{"compound": "BiVO3", "space_group": "P4mm, No. 99", "method": "PBEsol", "calculated energy gap [eV]": 0.00}
{"compound": "TiCo2Mn", "space_group": "Fm-3m, No. 225", "method": "vdW-DF-cx", "density of states within about 0.2 eV of the Fermi energy [states/eV per atom]": 0.489, "⟨vF⟩ [10⁵ m/s]": 2.795, "spin polarization near the Fermi level [%]": 48.10, "maximum site-projected spin moment [μ_B]": 2.886}
{"compound": "CrB-type VB", "system": "ε_biax = +1.5% in the (001) plane", "observed": "VB (Cmcm): a = 3.062, b = 8.05, c = 2.973 Å (295 K, diffraction, on the paper's own axes); unstrained VB (CrB type, Cmcm): density 5.44 g/cm³ (pycnometry)", "method": "PBE", "unit-cell edge length a [Å]": 3.091, "lattice parameter b [Å]": 8.156, "c-axis lattice parameter [Å]": 2.951, "ρ_calc [g/cc]": 5.513, "mean nearest-neighbour distance [Å]": 2.017, "shortest center-to-vertex distance in the V coordination polyhedron [Å]": 2.247}
{"compound": "SrPbZrTiO6", "space_group": "Pm", "method": "r²SCAN", "calculated lowest direct band-gap energy E_dir [eV]": 3.274}
{"compound": "W3MoN4", "space_group": "P3m1, No. 156", "method": "PBEsol", "calculated energy gap [eV]": 0.00}
{"compound": "CdZnO2", "space_group": "P3m1", "method": "HSEsol", "calculated lowest direct band-gap energy E_dir [eV]": 1.367}
{"compound": "Fe2CoNiB2", "space_group": "Fmm2, No. 42", "method": "SCAN", "net spin moment [μ_B/atom]": 0.98}
{"compound": "ScIn2AlO6", "space_group": "Cm, No. 8", "system": "ε_biax = -1% in the (010) plane", "method": "LDA", "electron effective mass m* [m0]": 0.33}
{"compound": "LaPt2B2C", "space_group": "I4/mmm, No. 139", "method": "PBE", "density of states within about 0.2 eV of the Fermi energy [states/eV per atom]": 0.375, "direction-averaged Drude plasma frequency [eV]": 4.737, "basal-plane Drude plasma energy ħω_p [eV]": 4.518, "c-axis Drude plasma frequency [eV]": 5.148, "directionally averaged resistivity–mean free path product [10⁻¹⁶ Ω m²]": 12.94, "ρ0λ within the basal plane [10⁻¹⁶ Ω m²]": 14.30}
{"compound": "V2TaNbO8", "space_group": "Imm2, No. 44", "system": "ferromagnetically ordered", "method": "RPBE", "remark": "doubtful: it includes the strain energy of another functional's geometry", "formation energy from the elements [eV/atom]": -2.40}
{"compound": "Rb2Co3CrF12", "space_group": "C2/m, No. 12", "method": "PBE+U", "average volume per atom [Å3/atom]": 15.7}
{"compound": "In2Ga3AlN6", "space_group": "Cm, No. 8", "system": "ε_biax = +2.4% in the (100) plane", "method": "PBE", "unit-cell edge length a [Å]": 12.12, "lattice parameter b [Å]": 3.388, "c-axis lattice parameter [Å]": 8.055, "ρ_calc [g/cc]": 5.740, "mean nearest-neighbour distance [Å]": 1.995, "shortest center-to-vertex distance in the N coordination polyhedron [Å]": 1.948}